First-principles data

Formula; Space group; Theory; Result; experimental value
rhombohedral Li₃CuS₂ (lithium copper sulfide); #160; hybrid DFT (HSE06); computed least direct gap 3.10 eV; -
cubic cesium telluride; #225; HSE06, on r2SCAN's cells; HSE06 gap's slope with pressure 163.8 meV per GPa; -
cubic Hf-Ir-Zn compound HfIr₂Zn; #225; DFT-PBE; volume 15.8 Å³ per atom; -
monoclinic BaCo₃Al₂O₇ (barium cobalt aluminum oxide); #8; r2SCAN+U; density 4.97 g/cm³; -
hexagonal Er-Pd-Zn compound ErPdZn; #189; DFT-PBE; formation energy -0.75 eV per atom; -
W2Co21B6; Fm-3m; DFT (r2SCAN); volume 9.7 Å³ per atom; volume = 9.97 Å³/atom (diffraction)
chalcopyrite-type zinc tin phosphide; -; DFT (r2SCAN); "density 4.52 g/cm³; cohesive energy 3.15 eV/atom"; density = 4.53 g/cm³ (chalcopyrite, from lattice constants)
orthorhombic Rb₂AgTaS₄ (rubidium silver tantalum sulfide); #70; DFT-PBE; formation energy -1.07 eV per atom; -
orthorhombic Ta-Ir compound TaIr; #62; DFT-PBE; volume 16.9 Å³ per atom; TaIr (Pmma): volume = 15.47 Å³/atom (diffraction)
trigonal YMgAgP₂ (yttrium magnesium silver phosphide); #156; r2SCAN+rVV10; net magnetic moment 0.00 μB per atom; -
Cs2MnVCl6; Fm-3m; DFT-PBE; "density 3.65 g/cm³; energy above competing phases 74 meV/atom; cohesive energy 3.44 eV/atom"; -
monoclinic Na₅GaGe₂ (sodium gallium germanide); #11; DD-RSH-CAM with spin-orbit coupling; computed band gap 0.46 eV; -
LiErO2; I41/amd; DFT-PBE; bulk modulus 107 GPa; -
rock-salt gadolinium arsenide; -; DFT (r2SCAN); formation energy -1.75 eV per atom; formation enthalpy = -74.4 kcal/mol (NaCl structure)
trigonal Rb₃As₂Cl₉; #164; r2SCAN+rVV10; net magnetic moment 0.00 μB per atom; -
tetragonal RbCaAs (rubidium calcium arsenide); #129; DFT (r2SCAN); volume 35.0 Å³ per atom; -